When Cs3TeO3F3 [R3] is calculated with HSE06, the calculated VBM–CBM gap is 4.71 eV. When orthorhombic InAl$_{5}$P$_{6}$ [C222, orthorhombic] ((001) in-plane biaxial strain of -2.25%, no out-of-plane cell relaxation) is calculated with LDA, the calculated VBM–CBM gap is 1.39 eV. We ran DD-r2SCANH on I2Br [C2] (+1% uniaxial strain along [100]) (remark: doubtful: differences from other cells or methods may come from unequal k-meshes, smearings or other settings) and found that its calculated VBM–CBM gap is 2.17 eV. When hexagonal Pd$_{3}$InSn$_{2}$ [P$\bar{6}$m2, hexagonal] is calculated with HSE06, the calculated VBM–CBM gap is 0.00 eV. We ran HSEsol on orthorhombic bismuth tantalate and found that its calculated VBM–CBM gap is 4.32 eV. Experimentally, BiTaO4 (phase not stated) has a band gap of 2.6 eV. When orthorhombic Co$_{6}$HfZrTiSi$_{6}$ [Fmm2, orthorhombic] is calculated with HSE03, the calculated VBM–CBM gap is 0.00 eV. When monoclinic SnPbGe$_{6}$Se$_{6}$Te$_{2}$ [Pm, monoclinic] is calculated with r2SCAN (remark: doubtful: the gap is so narrow that the bands may be crossed or inverted), the calculated VBM–CBM gap is 0.13 eV. We ran LDA on tetragonal SrCu$_{2}$O$_{2}$ [I4$_{1}$/amd, tetragonal] and found that its calculated VBM–CBM gap is 1.75 eV. In experiments on it, the band gap is 3.2 eV (p-type). When CoIn2 [Fddd] (+1.5% uniaxial strain along [001], other dimensions held) is calculated with AM05, the calculated VBM–CBM gap is 0.00 eV. When monoclinic SnGeO$_{3}$ [P2$_{1}$/m, monoclinic] is calculated with SCAN+rVV10, the calculated VBM–CBM gap is 2.24 eV. When Sb2Se2Te [R3m] is calculated with r2SCAN+rVV10, the calculated VBM–CBM gap is 0.55 eV. When trigonal K$_{3}$ClBr$_{2}$ [P$\bar{3}$m1, trigonal] is calculated with GW (G0W0@HSE06), the calculated VBM–CBM gap is 7.63 eV. We ran TM on monoclinic Ag$_{2}$HgSiSe$_{2}$Te$_{2}$ [Cm, monoclinic] (ordered, space group Cm, 50% unlike pairs) and found that its calculated VBM–CBM gap is 0.00 eV. When tetragonal La$_{2}$Pt$_{5}$Si$_{2}$ [P4/mmm, tetragonal] (using the Y$_{2}$Pt$_{5}$Si$_{2}$ cell parameters) is calculated with HSEsol, the calculated VBM–CBM gap is 0.00 eV. When cubic VCo [Pm$\bar{3}$m, cubic] (uniaxially strained by -1.5% along [111]) is calculated with HSE06, the calculated VBM–CBM gap is 0.00 eV. When monoclinic Ca$_{4}$Au$_{2}$O [P2$_{1}$/m, monoclinic] is calculated with vdW-DF-C09, the calculated VBM–CBM gap is 0.00 eV. When trigonal Hf$_{3}$FeCo$_{2}$ [P$\bar{3}$m1, trigonal] (shear strain of +2.25% between the [11$\bar{2}$0] and [1$\bar{1}$00] directions) is calculated with PBEsol+DMFT, the calculated VBM–CBM gap is 0.00 eV. When monoclinic Cr$_{2}$Fe$_{5}$Pd$_{3}$ [P2/m, monoclinic] (shear strain of +2.25% between the [001] and [010] directions) is calculated with PBEsol (remark: doubtful), the calculated VBM–CBM gap is 0.00 eV. When cubic Pb$_{7}$SnSe$_{8}$ [Fm$\bar{3}$m, cubic] is calculated with r2SCAN-L, the calculated VBM–CBM gap is 0.28 eV. We ran HSE06 on rhombohedral Pd$_{3}$Se$_{2}$ [R32, rhombohedral] and found that its calculated VBM–CBM gap is 0.00 eV. We ran r2SCAN on tetragonal Ba$_{2}$IrO$_{4}$ [P4/mmm, tetragonal] and found that its calculated VBM–CBM gap is 0.78 eV. In experiments on Ba2IrO4 (I4/mmm), the band gap is 0.11 eV (film, 295 K, optical absorption edge). When tetragonal Sc$_{6}$AlN$_{7}$ [I4/mmm, tetragonal] (at 6 gigapascals) is calculated with HSE06, the calculated VBM–CBM gap is 0.93 eV. We ran HSE06+D3(BJ) on C5H5NTe3 [P-1] and found that its calculated VBM–CBM gap is 0.65 eV. We ran r2SCAN on triclinic Ta$_{3}$NbO$_{10}$ [P1, triclinic] (uniaxially strained by +3% along [100]) and found that its calculated VBM–CBM gap is 3.44 eV.